First-principles data

We ran rigid-ion Morse (force field) on calcium zirconium trioxide [P3m1, no. 156] (under biaxial strain of +1% in the (0001) plane) and found that its lowest optical phonon at the zone centre (negative if imaginary) is 174.7 cm⁻¹.
We ran PBEsol on FeMnVTi [P4mm, no. 99] (remark: doubtful) and found that its density of states within about 0.2 eV of the Fermi level is 0.293 states/eV per atom.
We ran rSCAN on Mo3WS8 [P-6m2, no. 187] and found that its mean electron effective mass is 0.57 m_e.
We ran PBEsol on ScAlO3 perovskite [Pnma] (remark: doubtful: the differences between the cells may be largely numerical noise or rounding) and found that its hole mass (harmonic mean over directions) is 1.082 m_e.
We ran PBEsol on ZnCdSe2 [P-4m2, no. 115] and found that its mean electron effective mass is 0.07 m_e.
When Ni3Pd3GeSi2 [P-6, no. 174] is calculated with SCAN, the density of states within about 0.2 eV of the Fermi level is 0.255 states/eV per atom.
We ran PBEsol on cubic perovskite calcium metastannate and found that its mean electron effective mass is 0.22 m_e.
We ran GFN1-xTB (tight binding) on AlGa5N6 [R3, no. 146] (under biaxial strain of -0.8% in the (0001) plane) and found that its energy relative to the unstrained cell is 1.102 meV/atom and its mean in-plane stress, positive in tension is -1.739 GPa.
When Al9Nb2TaTi4 [Pmmm, no. 47] (under biaxial strain of +2% in the (010) plane) is calculated with PET-OMat-S (machine-learned potential), the volume is 16.8 Å³/atom.
We ran PBEsol on GeSi2N4 [Pm, no. 6] (ε_biax = -3.6% in the (100) plane, all other strains zero) and found that its mean electron effective mass is 0.82 m_e.
When ottemannite Sn2S3 [Pnma] (+2.25% shear strain between [010] and [001]) is calculated with HSE06, the calculated smallest direct gap is 1.165 eV.
When TiZr2HfO8 [P-42m, no. 111] (P = 5 GPa) is calculated with PET-OMAD-S (machine-learned potential), the volume is 10.4 Å³/atom.
When GaBaGeH [P3m1, no. 156] is calculated with PET-OMat-S (machine-learned potential), the volume is 21.8 Å³/atom.
When Mo2TaTi [Fm-3m, no. 225] is calculated with PBE, the lattice constant a is 6.401 Å, the density is 10.65 g/cm³ and the mean distance to the nearest neighbour is 2.772 Å.
We ran PBEsol on MoHfSi [Ima2, no. 46] and found that its formation energy is -0.59 eV/atom.
When NiCo2Ti [P4/mmm, no. 123] is calculated with MACE-MPA-0 (machine-learned potential), the lowest optical phonon at the zone centre (negative if imaginary) is 173.9 cm⁻¹.
We ran PET-OMat-S (machine-learned potential) on cubic chromium(III) nitride (remark: not the ground state) and found that its longitudinal speed of sound in a polycrystal is 7.829 km/s, its transverse speed of sound in a polycrystal is 4.672 km/s and its elastic Debye temperature is 745.9 K.
We ran PBEsol on PtNi3GeSi3 [Pm] (+2% biaxial strain in the (001) plane, other dimensions held) and found that its density of states within about 0.2 eV of the Fermi level is 0.297 states/eV per atom, its energy relative to the unstrained cell is 12.73 meV/atom and its mean in-plane stress, positive in tension is 7.567 GPa.
When RbBiS2 [R-3m] is calculated with PBE (remark: doubtful), the hole mass (harmonic mean over directions) is 0.964 m_e.
Experimentally, TiO2 (phase not stated) has a formation enthalpy of -912 kJ/mol (298 K). We ran MS2 on TiO2(B) [C2/m] (remark: doubtful: it includes the strain energy of another functional's geometry) and found that its formation energy is -3.13 eV/atom.
We ran PBE on In2PAs [P-4m2] and found that its lowest optical phonon at the zone centre (negative if imaginary) is 57.46 cm⁻¹.
When MgLa2S4 [Fd-3m] (at 1.5 GPa) is calculated with PBEsol, the mean electronic relative permittivity is 5.590, the long-wavelength refractive index (mean over directions) is 2.364 and the birefringence (extraordinary less ordinary index) is 0.000.
In experiments on Ta (P-421m), the volume is 18.41 Å³/atom (diffraction). We ran LDA on elemental tantalum [I4/mmm, no. 139] and found that its volume is 17.5 Å³/atom.
As measured, LaAlO3 (Pm-3m) has a volume of 11.08 Å³/atom (diffraction). We ran LDA on lanthanum aluminium oxide [P3m1, no. 156] and found that its volume is 12.8 Å³/atom.
When ZnK4P2 [C2221, no. 20] (ε_biax = +4.5% in the (001) plane, all other strains zero) is calculated with r²SCAN, the energy relative to the unstrained cell is 16.45 meV/atom and the mean in-plane stress, positive in tension is 1.759 GPa.
When HfGeSi4N8 [Pm] (-1.2% biaxial strain in the (001) plane) is calculated with GFN1-xTB (tight binding), the volume is 11.9 Å³/atom.
When Ba3Mn2O5 [Immm] is calculated with PBE+U, the largest spin moment on one atom is 4.330 μB.
When Nb2Hf2CN3 [Pm, no. 6] (under biaxial strain of +1.5% in the (001) plane) is calculated with PBEsol, the density of states within about 0.2 eV of the Fermi level is 0.319 states/eV per atom, the energy relative to the unstrained cell is 7.949 meV/atom and the mean in-plane stress, positive in tension is 7.680 GPa.
When L21 Co2MnSb is calculated with PBE+D2, the net magnetic moment is 1.50 μB/atom.
We ran rigid-ion Morse (force field) on GeSiO4 [Cmmm, no. 65] (under biaxial strain of -0.75% in the (001) plane) and found that its volume is 8.8 Å³/atom.
When GaAl2In9Te3Se9 [P31m, no. 157] (under biaxial strain of +1% in the (0001) plane) is calculated with PBE+D3(BJ), the strain normal to the (0001) plane is -0.575 %.
We ran WC on NbVO4 [Cmmm, no. 65] and found that its volume is 10.8 Å³/atom.